Calculated properties

Compound	Space group	Case	Theory	Remark	Result	measured
3R-WS2	-	-	MACE-MPA-0+D3(BJ) (machine-learned potential)	-	mean atomic volume 17.7 Å^3/atom	volume 17.74 Å³/atom (diffraction)
Ta2NbWO8	C2/m	-1.2% biaxial strain in the (001) plane	PBE	-	mean atomic volume 11.7 Å^3/atom	-
BaSrTi2O6	Pmm2	+2.4% uniaxial strain along [001], other dimensions held	HSE06	-	calculated Eg (direct) 3.791 eV	BaSrTi2O6 (alloy, Pm-3m): smallest direct gap 3.96 eV (film, optical transmittance)
Hg5In3O4	Cm, monoclinic	-	r²SCAN	doubtful: it includes the strain energy of another functional's geometry	formation energy from the elements -0.31 eV/atom	-
TiHfO4	C2, monoclinic	+2% (001) biaxial strain	GLLB-SC	-	calculated Eg (direct) 5.200 eV	-
CsLiNb2Se6	R32	-	PBEsol	-	D_calc 5.457 g cm⁻³; average distance from each atom to its closest neighbor 2.622 Å; unit-cell edge length a 6.998 Å; unit-cell parameter c 17.21 Å; average of the 2 shortest interatomic distances from the Se site 2.557 Å	-
Hg2CdSe2Te	Imm2, orthorhombic	constrained to the CdPb2Se2Te lattice	PBE	-	electronic DOS in a window of about ±0.2 eV centered on the Fermi energy 0.467 states/eV per atom	-
HfSi4Ge5	Cm, monoclinic	-	PBEsol	-	D_calc 4.849 g cm⁻³; average distance from each atom to its closest neighbor 2.417 Å; unit-cell edge length a 6.821 Å; b 3.938 Å; unit-cell parameter c 16.83 Å; β angle of the conventional unit cell 97.67 deg	-
TiPN3	Amm2, orthorhombic	-	r²SCAN	-	unit-cell edge length a 2.823 Å; b 5.312 Å; unit-cell parameter c 8.483 Å; D_calc 3.155 g cm⁻³; average distance from each atom to its closest neighbor 1.694 Å	-
NaAsF4	Cmmm	-	PBEsol	doubtful	hole effective mass (harmonic mean over directions) 2.775 m_e	-
24R-SiC	R3m	+3.6% shear strain between [0001] and [1-100]	GFN1-xTB (tight binding)	-	hole effective mass (harmonic mean over directions) 0.918 m_e	unstrained SiC (phase not stated): hole mass 1 m_e (mean value)
WMoSeTe3	-	sheet	HSE06	doubtful	CBM depth below vacuum 3.69 eV	-
chalcopyrite MgSiP2	-	-	PBE	-	electron band mass 0.36 m_e	-
C15 Cu2Mg	-	-2.25% (111) biaxial strain	PBE	-	calculated E_gap 0.00 eV	unstrained Cu2Mg (Fd-3m): band gap 0 eV (metallic, no gap)
Zn4AgNi3	Cmmm, orthorhombic	-	PBEsol	-	calculated E_gap 0.00 eV	-
Pd4Au	R-3m, rhombohedral	-	PET-OMAD-S (machine-learned potential)	-	lowest zone-center optical phonon frequency (negative if imaginary) 46.51 1/cm	-
TaSe2	-	isolated sheet	PBE	without LO-TO splitting	maximum zone-center phonon frequency (no LO-TO splitting) 252 1/cm	-
C15 V2Hf	-	-	LDA	-	mean atomic volume 15.2 Å^3/atom	volume 16.80 Å³/atom (diffraction)
Mg3SSe2	P3m1, trigonal	-	PBEsol	-	K0 51 GPa	-
Hf3TiO8	Amm2	-	LDA	-	formation energy from the elements -3.80 eV/atom	-
Mn3Se2	P4mm	+6.75% shear strain between [100] and [001]	r²SCAN	-	calculated E_gap 0.00 eV	-
Nb2SrBa3O9	P63/mmc, hexagonal	at p = 6 GPa	WC	-	calculated Eg (direct) 3.257 eV	-
InBPSb	Pmm2, orthorhombic	-	r²SCAN	-	mean atomic volume 21.5 Å^3/atom	-
Ni2CuO4	Fd-3m, cubic	-	PBEsol	-	largest atomic spin magnetic moment 0.246 μB	-